Within DD-RSH-CAM with spin-orbit coupling, CsSbSe2 in P21/c is found to have a calculated DD-RSH-CAM minimum direct gap minus fundamental gap of 0.26 eV.

Within r²SCAN, Pr2PdZn16(11-20) surface in R3m is found to have a surface energy per unit area of 1.2 J m⁻².

YAlGeO5 in Pbam was studied in r²SCAN, where its mean atomic volume equals 11 A^3/atom.

Within r²SCAN+rVV10, the (001) surface of Ba2PtSb2 in C2/m is found to have a work function φ of 3.0 eV.

Ni_i in Cu2HgSiTe3S in Cm was studied in r²SCAN+rVV10, against HSE06's band edges, where its depth of the donor charge transition level from the CBM equals 0.73 eV and its distance of the deepest charge transition level from the closer band edge equals 0.06 eV.

ScNbRu2 in Fm-3m was studied in r²SCAN+rVV10, where its calculated E_g equals 0.0 eV.

Within r²SCAN, MnIr2Zn in Fm-3m is found to have a net magnetization of 0.0 μB/atom.

Within r²SCAN+rVV10, the (010) surface of Cu3Nb2O8 in P-1 is found to have a surface energy per unit area of 1.1 J m⁻².

Lu2CdS4 in Fd-3m was studied in HSE, where its calculated E_g equals 2.1 eV. Experimentally, it has a band gap of 2.5 eV (powder, 300 K, optical).

Ca2ZrSi4O12 in P21/m was studied in r²SCAN, where its bulk modulus equals 93 GPa.

Within r²SCAN, V_S^0 in Ag2BeSiS4 in I-4 is found to have a change in total cell magnetization due to one vacancy of 0.00 μB.

Within r²SCAN, cubic indium(III) oxide (spin-paired calculation) is found to have a density of 7.04 g/cm^3 and an atomisation energy per atom of 4.51 eV atom⁻¹. Experimentally, In2O3 (D5_3, Ia-3) has a density of 7.179 g/cm³. Experimentally, In2O3 (Ia-3) has a cohesive energy of 4.46 eV per atom (heats of formation).

La3GaTe2 in Fddd was studied in r²SCAN, where its net magnetization equals 0.0 μB/atom.

Within a hydrogen-like model (on r²SCAN's band mass), interstitial Cu in CuInSnSe4 in I-4 (remark: a hydrogen-like estimate) is found to have a depth of the donor charge transition level from the CBM of 0.01 eV and a distance of the deepest charge transition level from the closer band edge of 0.01 eV.

Zr2Fe3Al in P63/mmc was studied in r²SCAN, where its mean atomic volume equals 15 A^3/atom.

SrIn2P2 in P63/mmc was studied in HSE, where its calculated E_g^dir equals 1.02 eV and its calculated band gap including spin-orbit coupling equals 1.02 eV.

Within r²SCAN, Gd2Tl3Sn3(112) surface in Pmmm is found to have a surface energy per unit area of 0.5 J m⁻².

Within r²SCAN+U, schafarzikite-type NiSb2O4 is found to have a bulk modulus of 65 GPa.

Within HSE, 211 MAX phase vanadium aluminum carbide is found to have a calculated E_g of 0.0 eV. In the lab, V2AlC (P63/mmc) shows a band gap of 0 eV (MAX phase, a metal, no gap).

LiPuGa4 in P-6m2 was studied in r²SCAN+rVV10, where its density equals 7.91 g/cm^3, its energy relative to competing phases equals -28 meV per atom, its atomisation energy per atom equals 3.38 eV atom⁻¹ and its total DOS at the Fermi energy equals 0.56 per eV per atom.

Within r²SCAN, Zr2Tc in Cmcm is found to have a calculated E_g of 0.0 eV.

Within HSE, GaAlO3 in R32 is found to have a calculated E_g^dir of 6.18 eV. Experimentally, GaAlO3 (alloy, R-3c) has a band gap of 6.45 eV (film, XPS energy-loss onset).

CuIn2Se4 in Fd-3m was studied in r²SCAN+rVV10, where its net magnetization equals 0.0 μB/atom.

Within GW (G₀W₀@r²SCAN), coesite (silicon dioxide) is found to have a calculated E_g of 9.5 eV. When SiO2 (quartz, P3121) is measured, the band gap is 9.0 eV (approximate).

vanadium(III) oxide in Ibca was studied in r²SCAN+U, where its calculated E_g equals 0.9 eV. As measured, V2O3 (C2/c) has a band gap of 0.6 eV (at an unstated temperature).

Ni2Te3O8(111) surface in C2/c was studied in r²SCAN+U, where its surface energy per unit area equals 0.5 J m⁻².

Within r²SCAN, hexagonal Li2O2 in P63/mmc is found to have a formation energy per atom of -1.5 eV atom⁻¹. In experiments on Li2O2 (P63/mmc), the formation enthalpy is -151.7 kcal/mol (298 K).

BaYFe2O5 in Pmma was studied in r²SCAN+U, where its formation energy per atom equals -2.6 eV atom⁻¹.

Within r²SCAN, the (10-12) surface of NiAs-type NbS in P63/mmc is found to have a surface energy per unit area of 0.8 J m⁻².

SrTm7Ta8C16 in P-1 was studied in r²SCAN, where its G-modulus equals 160 GPa and its Young modulus equals 386 GPa.

LiAlGeSe4 in I-4 was studied in r²SCAN+rVV10, without spin-orbit coupling, over all directions, where its CBM effective mass equals 0.55 m_0.

sodium hafnate in C2/m was studied in r²SCAN, where its bulk modulus equals 95 GPa.